* AuAg4 (I4/m), at 5 GPa: GGA-PBEsol (remark: without LO-TO splitting) highest zone-center phonon 174 cm⁻¹
* cinnabar-phase CdTe, -0.5% uniaxial strain along [1-100]: Stillinger-Weber (force field) (remark: without LO-TO splitting) highest zone-center phonon 143 cm⁻¹; vs lab value: unstrained CdTe (F-43m): highest zone-centre phonon 141 cm⁻¹ (Raman scattering)
* CuHg2InTeS3 (P1): GGA-PBEsol (remark: without LO-TO splitting) highest zone-center phonon 300 cm⁻¹
* KGaSi (P-6m2): GGA-PBEsol (remark: without LO-TO splitting) highest zone-center phonon 369 cm⁻¹
* Nb10AgAu (C2/m): GGA-PBEsol (remark: without LO-TO splitting) highest zone-center phonon 229 cm⁻¹
* VO (P4/nmm), +2.25% shear strain between [100] and [001]: r²SCAN (remark: without LO-TO splitting) highest zone-center phonon 501 cm⁻¹
* β-WB, -2.4% uniaxial strain along [010]: r²SCAN (remark: without LO-TO splitting) highest zone-center phonon 644 cm⁻¹
* GaBNP (P3m1): GGA-PBEsol (remark: without LO-TO splitting) highest zone-center phonon 884 cm⁻¹
* scheelite-type LuVO4, +3% shear strain between [100] and [001]: r²SCAN (remark: without LO-TO splitting) highest zone-center phonon 844 cm⁻¹; vs lab value: unstrained LuVO4 (I41/a): highest zone-centre phonon 830 cm⁻¹ (Raman)
* Ag2GaAl2 (P-3m1): HSE (remark: without LO-TO splitting) highest zone-center phonon 283 cm⁻¹
* MnPt2 (Immm): MACE-MPA-0 (machine-learned potential) (remark: not the ground state; without LO-TO splitting) highest zone-center phonon 193 cm⁻¹
* LaY2NC2 (P-3m1), +2% biaxial strain in the (0001) plane: HSE (remark: without LO-TO splitting) highest zone-center phonon 464 cm⁻¹
* Mn2IrB2 (Cmmm): r²SCAN (remark: without LO-TO splitting) highest zone-center phonon 773 cm⁻¹
* BaCd2AgSi (I4mm): GGA-PBEsol (remark: without LO-TO splitting) highest zone-center phonon 271 cm⁻¹
* SrAl2S4 (I422), -1.6% biaxial strain in the (110) plane: r²SCAN+D3(BJ) (remark: without LO-TO splitting) highest zone-center phonon 536 cm⁻¹
* SrAg2PbS4 (I-42m): WC (remark: without LO-TO splitting) highest zone-center phonon 320 cm⁻¹
* CsNaWCl6 (P312): GGA-PBEsol (remark: without LO-TO splitting) highest zone-center phonon 342 cm⁻¹
* Li2TlAsBr6 (R-3): GGA-PBEsol (remark: without LO-TO splitting) highest zone-center phonon 283 cm⁻¹
* CaTl2O2 (R-3m): rev-vdW-DF2 (remark: without LO-TO splitting) highest zone-center phonon 435 cm⁻¹
* TaVCSe2 (P3m1): r²SCAN+D3(BJ) (remark: without LO-TO splitting) highest zone-center phonon 590 cm⁻¹
* Pb3SeTe2 (P-3m1): GGA-PBEsol (remark: without LO-TO splitting) highest zone-center phonon 130 cm⁻¹
* VTl2F4 (I4/mmm), +2.4% biaxial strain in the (001) plane, other dimensions held: PET-OMat-S (machine-learned potential) (remark: without LO-TO splitting) highest zone-center phonon 364 cm⁻¹
* Sc2CoIn (P4/mmm), -0.5% biaxial strain in the (100) plane: PET-OMat-S (machine-learned potential) (remark: without LO-TO splitting) highest zone-center phonon 263 cm⁻¹
* V2CSb (P63/mmc): HSE (remark: without LO-TO splitting) highest zone-center phonon 671 cm⁻¹